Calculated properties

Y3Zr2N4 (P-3m1) was studied in DFT (r2SCAN), where its heat of formation equals -1.73 eV/atom.

A (-112)-oriented surface of ordered GeSe0.25S0.75 (P-1) was studied in r2SCAN+rVV10, where its surface energy equals 0.34 J/m^2.

TiSn2O4 (P42/mbc) (start: r²SCAN) was studied in GW (G0W0@r2SCAN), where its theoretical band gap equals 2.47 eV. Experiment gives it a band gap of 1.5 eV (powder, surface photovoltage spectroscopy).

Lu5NiPb3 (P63/mcm) was studied in DFT (r2SCAN), where its V/N equals 25.0 Å^3/atom.

BN (P63/mmc) was studied in r2SCAN+rVV10, where its net magnetization equals 0.00 Bohr magnetons per atom.

ZnGeAsP (I212121) was studied in HSE06+D3, where its net magnetization equals 0.00 Bohr magnetons per atom.

Tm4BS3 (R-3m) was studied in DFT (r2SCAN), where its K_0 equals 95 GPa.

Within hybrid DFT (HSE06), delafossite AgInO2 (R-3m) (remark: or more) is found to have a smallest HSE06 direct gap between the first and second conduction bands near the band edge of 3 eV.

Within Eliashberg theory (on r2SCAN's linear response, with PBEsol's spin-orbit correction), Ac2Hg2Sn3 (C2/m) is found to have a γ (r2SCAN, with SOC correction if any) of 6.95 mJ/(mol K²), an anisotropic Eliashberg T_c (r2SCAN, with any spin-orbit correction) of 0.3 K, a total EPC strength of 0.46, a T_c (isotropic Migdal–Eliashberg) of 0.3 K, a clean-limit London penetration depth (r2SCAN, with any spin-orbit correction) of 76 nm and a clean-limit coherence length (r2SCAN, with any SOC correction) of 2035 nm.

CrV(P2O7)2 (P1) was studied in Boltzmann equation in r2SCAN+U (remark: without scattering by spins), where its κ_L,max/κ_L,min at 600 K from the r²SCAN+U phonon BTE equals 1.56, its minimum over directions of the lattice thermal conductivity κ_l at 600 K from Boltzmann transport using r2SCAN with a Hubbard U correction equals 1.75 W/m-K and its average lattice thermal conductivity at 600 K (r2SCAN+U) equals 2.14 W/m-K.

ZnBe2Te3 (Imm2) (temperature: 300) was studied in hybrid DFT (HSE06), where its component of the lattice thermal conductivity tensor along c at 300 K (DFT-HSE06, BTE) equals 20.28 W/m-K.

InGeTe3 (R-3) was studied in r2SCAN+rVV10, where its blueshift of the highest-frequency Raman-active mode under 1% linear compression equals 2.20 1/cm.

Mg2HgS3 (Fdd2) was studied in DFT (r2SCAN), where its K_0 equals 59 GPa.

Within DFT (r2SCAN), KSn (I41/acd) is found to have a rigidity modulus of 9 GPa and a Young's modulus of 23 GPa.

Within hybrid DFT (HSE06), Ga4SnO8 (C2/m) is found to have a theoretical E_g (direct) of 4.10 eV, a crystallographic density D_x of 5.81 g/cm3 and a decomposition energy (negative if stable) of 2 meV/atom.

2H-MoS2 (P63/mmc) was studied in PBEsol, with HSE06's band energies, where its momentum relaxation time τ_m for holes equals 130 fs, its hole mobility parallel to the c axis of a uniaxial crystal equals 180 cm²/Vs, its mobility of holes along the most favourable axis, computed using full matrix elements equals 360 cm²/Vs, its magnitude of the Seebeck coefficient at a hole concentration of 10¹⁸ cm⁻³ in that model equals 410 uV/K, its valence-band DOS mass m*_DOS based on HSE06 band energies equals 0.72 m0 and its electron mobility perpendicular to the c axis in a tetragonal, trigonal or hexagonal crystal equals 300 cm²/Vs.

Cu11Mn13O32 (C2/m) was studied in r2SCAN+U, where its V/N equals 10.3 Å^3/atom.

Na2Ni3O5 (P-1) was studied in r2SCAN+U, where its net magnetization equals 0.00 Bohr magnetons per atom.

Bi2WO6 (Aea2) (gap: HSE06, wavelength: 589, thickness: 500) was studied in r2SCAN with spin-orbit coupling, by independent particles and with the shift to HSE06's gap, where its polarization-dependent absorption edge shift including spin-orbit effects equals 0.13 eV, its absorption coefficient α at λ = 589 nm (SOC included) equals 0 per μm, its maximum theoretical photovoltaic efficiency of a 500 nm thick absorber layer including spin-orbit coupling equals 0.7 %, its independent-particle electronic dielectric constant ε_∞ with SOC equals 5.63 and its Abbe number including spin–orbit coupling equals 19.0.

ordered Zr0.25Ti0.75Al (P4/mmm) was studied in DFT (r2SCAN), where its crystallographic density D_x equals 4.21 g/cm3, its decomposition energy (negative if stable) equals 38 meV/atom, its energy of cohesion equals 4.69 eV/atom and its DOS at the Fermi level equals 0.79 per eV per atom.

TlGeF3 (P1) was studied in DFT (r2SCAN), where its K_0 equals 10 GPa.

Zn3Al2Te6 (R3) was studied in G0W0@r2SCAN (with r2SCAN's spin-orbit coupling added), where its theoretical lowest direct G₀W₀ quasiparticle gap including SOC equals 2.73 eV and its theoretical E_g,dir − E_g (G0W0+SOC) equals 0.04 eV.

Within r2SCAN+rVV10, ordered Mg0.75Zn0.25Te (P-43m) (remark: without LO-TO splitting) is found to have a highest Γ-point phonon frequency of 279 1/cm.

Within G0W0@r2SCAN, Hf3CS3 (P21/m) is found to have a G0W0 quasiparticle lifetime of electrons 2 eV above the Fermi level of 6.6 fs, an electron IMFP at 2 eV (G0W0) of 2.5 nm, an electron IMFP at 5 eV (G0W0) of 0.7 nm, a quasihole lifetime at 2 eV from one-shot GW of 12.2 fs and an inelastic mean free path (IMFP) of 2 eV holes from G₀W₀ of 4.4 nm.

SrMgGa4 (P6/mmm) was studied in DFT (r2SCAN), where its heat of formation equals -0.36 eV/atom.

FePtSbO6 (P-31c) was studied in r2SCAN+U, where its theoretical E_g (direct) equals 1.63 eV.

Ba3Nb2S7 (I4/mmm) was studied in anisotropic Eliashberg theory in PBEsol, where its superconducting transition temperature from anisotropic Eliashberg theory equals 0.1 K.

Pt2In3 (P-3m1) was studied in the bands' velocities (r2SCAN, with PBEsol's spin-orbit correction), where its unscreened plasma frequency ω_p from the r²SCAN functional equals 5.16 eV.

Within Boltzmann equation in r2SCAN, AgPtO2 (P2/m) is found to have a relative coherence contribution to the lattice thermal conductivity at 300 K (BTE, r2SCAN) of 1.44 %, a lattice thermal conductivity anisotropy κ_max/κ_min at 300 K (r2SCAN) of 6.38, a κ_lat along the lowest-conductivity axis (T = 300 K, r²SCAN) of 2.90 W/m-K, a mean relative phonon linewidth at 300 K (r2SCAN) of 3.6 % and an isotropic average of the lattice thermal conductivity tensor at 300 K (Boltzmann transport, r2SCAN meta-GGA) of 9.41 W/m-K.

ScNiAl2 (Cmcm) was studied in DFT (r2SCAN), where its heat of formation equals -0.69 eV/atom.

Within linear response in r2SCAN, D022-TiGa3 is found to have a r2SCAN electron-phonon coupling constant λ including any spin-orbit correction of 0.23.

ullmannite (NiSbS) was studied in DFT (r2SCAN), where its rigidity modulus equals 57 GPa and its Young's modulus equals 144 GPa.